r2SCAN run on ZnNi2Si (Fm-3m) finished: V/N = 11.1 Å³/atom
SevenNet-l3i5 (machine-learned potential) run on ZnPdPtCo (Pmm2) finished: V/N = 14.3 Å³/atom
PET-OMAD-S (machine-learned potential) run on Hf2CSi (Pmmn) finished: V/N = 15.3 Å³/atom
r2SCAN run on SrGe2O5 (P-1) finished: V/N = 12.0 Å³/atom
PBE run on HfTaO4 (P-4m2) finished: V/N = 11.0 Å³/atom
PBE run on Al8CoY2 (P4/mmm), under 10 GPa pressure finished: V/N = 16.4 Å³/atom
MACE-MPA-0 (machine-learned potential) run on ZnCa3O4 (Imm2) finished: V/N = 15.7 Å³/atom
SevenNet-l3i5 (machine-learned potential) run on In3AlSb4 (Pm), +2% uniaxial strain along [100] finished: V/N = 35.1 Å³/atom
PBE run on half-Heusler yttrium palladium bismuthide, uniaxially strained by +2% along [110] finished: V/N = 25.5 Å³/atom
rigid-ion Morse (force field) run on magnesia (MgO), under biaxial strain of -1.2% in the (111) plane finished: V/N = 9.4 Å³/atom [expt.: unstrained MgO (Fm-3m): volume = 9.34 Å³/atom (296 K, diffraction)]
MACE-MPA-0 (machine-learned potential) run on LuYLa2O6 (P3m1), uniaxially strained by +0.5% along [0001] finished: V/N = 15.0 Å³/atom
PBE run on SnSi3O8 (Pmm2), -2% uniaxial strain along [001] finished: V/N = 9.1 Å³/atom
MACE-MPA-0 (machine-learned potential) run on half-Heusler CoMnSb (F-43m) finished: V/N = 16.8 Å³/atom
AM05 run on AlTiBi2O6 (Amm2) finished: V/N = 11.7 Å³/atom
SevenNet-l3i5 (machine-learned potential) run on Sn4Cu4NiAu3 (Amm2) finished: V/N = 18.0 Å³/atom
GFN1-xTB (tight binding) run on ordered NbS0.75Se1.25 (P3m1), under biaxial strain of +1.5% in the (0001) plane finished: V/N = 17.1 Å³/atom
SevenNet-l3i5 (machine-learned potential) run on ZnCaO2 (P-4m2) finished: V/N = 14.9 Å³/atom
PBE run on ordered Na0.5Li0.5NbO3 (R3) finished: V/N = 11.8 Å³/atom
PBE run on Cu4YLi (F-43m), uniaxially strained by -2.25% along [110] finished: V/N = 15.3 Å³/atom
r2SCAN run on CaH2GeO4 (I-42d), under 3 GPa pressure finished: V/N = 9.9 Å³/atom
LDA run on B2 ruthenium monoaluminide finished: V/N = 13.0 Å³/atom [expt.: volume = 13.39 Å³/atom (diffraction)]
PBEsol run on AlTc2 (I4/mmm) finished: V/N = 13.7 Å³/atom
r²SCAN+rVV10 run on Cr2PBr2I (Pmm2), moments aligned ferromagnetically finished: V/N = 24.9 Å³/atom
MACE-MPA-0 (machine-learned potential) run on Hf3BaO6 (P4/mmm) finished: V/N = 14.3 Å³/atom